{"formula": "NiP (nickel monophosphide)", "sg": "Cmcm", "case": "using the MoP cell parameters", "xc": "r2SCAN meta-GGA", "mean distance to the nearest neighbour [Å]": 2.268, "mean distance from the Ni site to its 7 nearest neighbours [Å]": 2.483}
{"formula": "WP₂ (tungsten diphosphide)", "sg": "Cmc2₁", "case": "+1% biaxial strain parallel to (100)", "xc": "HSEsol+SOC", "volume [Å³/atom]": 14.5, "expt.": "unstrained WP2 (Cmc21): volume 14.64 Å³/atom (diffraction)"}
{"formula": "TaTiW", "sg": "Imma", "xc": "PBEsol+DMFT", "largest lasting moment of a d shell in the paramagnet [μB]": 0.139, "largest instantaneous moment of a d shell [μB]": 1.603, "mass enhancement of the quasiparticles": 1.061}
{"formula": "Ta₂TiSi₃C₆", "sg": "P3m1", "xc": "optB86b-vdW", "volume [Å³/atom]": 12.1}
{"formula": "Y₂CuTe", "sg": "R3m", "case": "using the Y₂PdTe cell parameters", "xc": "DFT (PBEsol)", "density of states within about 0.2 eV of the Fermi level [states/eV per atom]": 0.832, "mean Fermi velocity [10⁵ m/s]": 2.765, "Drude plasma energy (mean over directions) [eV]": 3.058, "Drude plasma energy (in the basal plane) [eV]": 2.959, "Drude plasma energy (along c) [eV]": 3.246, "resistivity times mean free path, ρλ (mean over directions) [10⁻¹⁶ Ω m²]": 17.69}
{"formula": "BaBi₂O₄", "sg": "C2/m", "case": "+2.4% biaxial strain parallel to (100)", "xc": "r2SCAN+D3(BJ)", "theoretical band gap [eV]": 3.05}
{"formula": "ordered Si₀.₁Ge₀.₉", "sg": "I4̄m2", "case": "+0.8% strain applied along the [110] axis", "xc": "GFN1-xTB (tight binding)", "volume [Å³/atom]": 24.2}
{"formula": "Pd₆AgAu₃Sn₂", "sg": "Cm", "xc": "r2SCAN meta-GGA", "mean distance from Ag to its 12 nearest neighbours [Å]": 2.871, "mean distance from Au to its 12 nearest neighbours [Å]": 2.873}
{"formula": "Lu₂ZrN₃", "sg": "P3̄m1", "case": "using the Y₂ZrN₃ cell parameters", "xc": "BLYP", "density of states within about 0.2 eV of the Fermi level [states/eV per atom]": 0.197}
{"formula": "Ca₆SeS₅", "sg": "C2/m", "xc": "DFT (PBEsol)", "volume [Å³/atom]": 22.8}
{"formula": "Sr₂Bi₂O₇", "sg": "Imma", "case": "-2.4% strain applied along the [001] axis", "xc": "CHGNet 0.3.0 (machine-learned potential)", "energy relative to the unstrained cell [meV/atom]": 3.448, "uniaxial stress, positive in tension [GPa]": -2.835}
{"formula": "Sr₃Ca₃Co₂CuAl₃", "sg": "Cm", "xc": "r2SCAN meta-GGA", "mean distance from Cu to its 3 nearest neighbours [Å]": 2.511, "mean distance from Co to its 3 nearest neighbours [Å]": 2.386}
{"formula": "SnPb₂O₆", "sg": "C2/m", "xc": "HSE06 hybrid DFT", "bulk modulus [GPa]": 109}
{"formula": "AlB2-type chromium diboride", "xc": "HSE06 hybrid DFT", "formation energy [eV/atom]": -0.27, "expt.": "formation enthalpy -30 kcal/mol, or -0.434 eV/atom (hexagonal)"}
{"formula": "K3NaZn2Se4", "sg": "Cm", "xc": "DFT (PBEsol)", "theoretical band gap [eV]": 2.01}
{"formula": "TiNbZn", "sg": "Imm2", "xc": "r2SCAN+SOC", "theoretical band gap [eV]": 0.00}